[PBEsol] Cu2Co3Ni3 in P4mm: volumetric mass density = 9.377 g/cm³, mean nearest-neighbor separation = 2.448 Å, unit-cell parameter a = 3.495 Å, lattice constant c = 6.956 Å, mean distance d_avg of the 12 nearest atoms from the Cu site = 2.468 Å
[r2SCAN+D3(BJ)] H2SeO3 in #1: maximum first-shell bond length around oxygen = 1.719 Å
[HSE06@PBE] wurtzite MgO in #186, biaxial ε∥ = -1%, (10-10) plane: theoretical VBM–CBM gap = 5.01 eV; vs experiment: unstrained MgO (Fm-3m): band gap 7.7 eV (direct, optical)
[PBE+D3(BJ)] ordered W0.5Mo0.5SSe in #156: wavenumber of the lowest-lying optical phonon at the Brillouin zone centre (negative if imaginary) = 31.21 cm-1
[PBE] FePtNi2 in #25, uniaxial strain ∥ [100]: +1.5%: D(E) averaged from about 0.4 eV below to about 0.4 eV above EF = 0.898 states/eV per atom, spin polarisation near the Fermi level = -53.74 %, maximum spin magnetic moment on a single atom = 3.021 μB
[PET-OMAD-S (machine-learned potential)] NaLuAg8Sb4 in #12: shear modulus (VRH average) = 14.84 GPa, Hill-averaged Young's modulus = 41.40 GPa
[PET-OMAD-S (machine-learned potential)] MoOS in #65: atomic volume = 14.0 Å³ per atom
[r2SCAN] TaW2N3 in #155, cell parameters taken from TaNb2N3: mean nearest-neighbor separation = 2.227 Å, mean distance d_avg of the 6 nearest atoms from the W site = 2.231 Å
[PET-OMat-S (machine-learned potential)] Zn3S2Te in #156: formation energy from the elements = -0.64 eV per atom
[PBE+U] K4CoZn3F12 in #65: maximum spin magnetic moment on a single atom = 2.800 μB
[PBEsol] CaNb2O6 in #136, (001) plane strained biaxially by -3.6%, remaining dimensions unchanged: theoretical VBM–CBM gap = 2.32 eV
[PBEsol] Ag2ZnO4 in I41/amd (remark: doubtful): lattice constant c = 10.88 Å
[PBE+D3(BJ)] WReS4 in #164 (remark: doubtful): D(E) averaged from about 0.4 eV below to about 0.4 eV above EF = 0.447 states/eV per atom
[HSE06@PBE] TaSbO5 in #26: theoretical minimum direct energy gap = 3.717 eV
[PBEsol] Ba2ZrSnO6 in #225: theoretical minimum direct energy gap = 4.212 eV; vs experiment: BaZr0.5Sn0.5O3 (alloy, Pm-3m): band gap 4.2 eV (UV-vis diffuse reflectance at room temperature)
[PBE] ordered Sc0.4In0.2Al0.4N in #166 (remark: doubtful: it includes the strain energy of another functional's geometry): formation energy from the elements = -1.07 eV per atom
[PBE+D3(BJ)] ScGaSe2Te in #160: atomic volume = 24.2 Å³ per atom
[LDA] Mn2ZnTe3 in #164, uniaxial strain ∥ [0001]: -1.5%: D(E) averaged from about 0.2 eV below to about 0.2 eV above EF = 0.695 states/eV per atom, spin polarisation near the Fermi level = -34.14 %, maximum spin magnetic moment on a single atom = 3.395 μB, strain energy = 0.871 meV per atom, uniaxial stress (+ tensile, − compressive) = -0.893 GPa
[PBE+D3(BJ)] HfTiPtSe6 in #156: formation energy from the elements = -0.92 eV per atom
[PBEsol] A-type Y2O3 in P-3m1, +1% biaxial strain in the (10-10) plane: atomic volume = 13.4 Å³ per atom; vs experiment: unstrained Y2O3 (Ia-3): volume 15.07 Å³/atom (298 K, diffraction)
[PBEsol] Fe3Co3Mg2C2 in P4mm, +1% uniaxial strain along [110]: D(E) averaged from about 0.2 eV below to about 0.2 eV above EF = 0.729 states/eV per atom, spin polarisation near the Fermi level = -68.68 %, maximum spin magnetic moment on a single atom = 1.433 μB, strain energy = 0.920 meV per atom, uniaxial stress (+ tensile, − compressive) = 2.660 GPa
[PBEsol] wurtzite ZnSe, biaxial ε∥ = +3%, (0001) plane: out-of-plane strain ε⊥ for the (0001) orientation = -1.777 %
[SevenNet-0 (machine-learned potential)] PdPtGeSi in #6: wavenumber of the lowest-lying optical phonon at the Brillouin zone centre (negative if imaginary) = 21.81 cm-1
[PBE] cubic ZrO2 (remark: without LO-TO splitting): highest-frequency Γ mode without LO–TO splitting = 550 cm-1; vs experiment: ZrO2 (monoclinic, P21/c): highest zone-centre phonon 757 cm⁻¹ (highest Raman-active mode, Raman spectroscopy)